First-principles data

HgZn4Se2Te3 (R3m) by MACE-MPA-0 (machine-learned potential) => volume 28.8 Å³/atom
Mg3Ag2Ga9 (C2/m) by MACE-MPA-0 (machine-learned potential) => volume 18.8 Å³/atom
SrPbScBiO6 (R3) by HSE06 => volume 14.0 Å³/atom
K2Al2As2O (P-1) by r2SCAN => volume 22.4 Å³/atom
SiO2 (silicon(IV) oxide) (P1) by WC => volume 17.0 Å³/atom; vs measured: volume 14.74 Å³/atom (diffraction)
ZnHg2SSe2 (Cmc2_1) by Stillinger-Weber (force field) => volume 25.2 Å³/atom
Ga2SSeTe (Cc) by PBEsol => volume 26.1 Å³/atom
CdInPSe (R3m) by HSE06 => volume 27.2 Å³/atom
Ca3ZrPd4 (P4/mmm) by PBEsol => volume 20.4 Å³/atom
Be2SnGeP4 (I-4) by HSE12s => volume 18.4 Å³/atom
Cu2HgGeTe2S2 (Pmn2_1) by PET-OMAD-S+D3(BJ) (machine-learned potential) => volume 22.8 Å³/atom
CaPdGa2Si (C2) by MS-PBEl => volume 18.4 Å³/atom